Q: What does DD-r2SCANH give for triclinic Mg2Cd2SeS3 [P1]?
A: The calculated band gap is 3.43 eV.

Q: What does LDA give for LiPbF3 [R3m]?
A: The calculated band gap is 4.00 eV.

Q: What does MS-PBEl give for rhombohedral Mg2Ni3As (magnesium nickel arsenide) [R-3m]?
A: The calculated band gap is 0.00 eV.

Task: estimate the HSE result for tetragonal Zr2N2S [I4/mmm].
Answer: calculated band gap 2.11 eV
Experimentally, Zr2N2S (P63/mmc) has an optical gap of 2.9 eV (film, nanostructure, 99 nm, ellipsometry).

Q: What does HSE give for rhombohedral CdZn3O4 (cadmium zinc oxide) [R-3m] (same cell size and shape as MgZn3O4)?
A: The calculated band gap is 2.30 eV.
Experiment gives CdZn3O4 (alloy, P63mc) a band gap of 2.46 eV (film, near-band-edge luminescence).

Task: estimate the LDA result for orthorhombic K3NaCl4 (potassium sodium chloride) [Cmmm].
Answer: calculated band gap 4.62 eV

Q: What does PBEsol0+SOC give for rhombohedral Y3GaAlN5 (yttrium gallium aluminum nitride) [R3m]?
A: The calculated band gap is 3.26 eV.

Task: estimate the HISS result for CsCl-type CoHf (remark: not the ground state).
Answer: calculated band gap 0.00 eV

Q: What does r²SCAN give for hexagonal HfNi2Ge (hafnium nickel germanide) [P63/mmc]?
A: The calculated band gap is 0.00 eV.

Task: estimate the HSE result for rhombohedral KBiSe2 (potassium bismuth selenide) [R3m] (P = 4.5 GPa).
Answer: calculated band gap 1.74 eV
In the lab, KBiSe2 (R-3m) shows an optical gap of 1.09 eV (at room temperature, by diffuse reflectance, on a powder).

Task: estimate the HSE result for tetragonal KLiMgSe2 (potassium lithium magnesium selenide) [I-4m2].
Answer: calculated band gap 3.40 eV

Task: estimate the HSE result for LuCuSe2 [C2/m].
Answer: calculated band gap 2.06 eV

Q: What does MGGAC give for orthorhombic MoGaO4 (molybdenum gallium oxide) [Cmmm]?
A: The calculated band gap is 0.00 eV.

Q: What does HSE give for rhombohedral CoNiSn4 intermetallic [R-3m]?
A: The calculated band gap is 0.00 eV.

Task: estimate the HSE result for monoclinic SnTiS2Se2 [C2].
Answer: calculated band gap 2.17 eV

Task: estimate the HSE result for ZnGaAsS [R3m] (+2.25% biaxial strain in the (0001) plane).
Answer: calculated band gap 1.85 eV

Q: What does evGW0@r2SCAN give for monoclinic bismuth sulfide bromide [P21/m]?
A: The calculated band gap is 2.64 eV.
In experiments on BiSBr (SbSI type, Pnma), the band gap is 1.88 eV.

Q: What does HSE give for tetragonal NbMoPd intermetallic [P4/nmm]?
A: The calculated band gap is 0.00 eV.

Task: estimate the r2SCAN+SOC result for orthorhombic SnPb3S3Se [Pmmm] (remark: doubtful: so small a gap may close between the k-points).
Answer: calculated band gap 0.03 eV

Task: estimate the PBEsol+D3(BJ) result for trigonal In2BP2Sb [P3m1].
Answer: calculated band gap 0.00 eV

Q: What does GW (G0W0 from r2SCAN) give for K2Pb2S3 [C2/m]?
A: The calculated band gap is 2.14 eV.

Q: What does PBEsol+SOC give for D022 tantalum trialuminide (under biaxial strain of -1.5% in the (100) plane)?
A: The calculated band gap is 0.00 eV.
In experiments on unstrained TaAl3 (I4/mmm), the band gap is 0 eV (metallic, no gap).

Q: What does EV93 give for tetragonal SiGe9 [I-4m2] (uniaxially strained by -1.6% along [110])?
A: The calculated band gap is 0.57 eV.

Q: What does HSE give for Hf2RhZn [Fm-3m]?
A: The calculated band gap is 0.00 eV.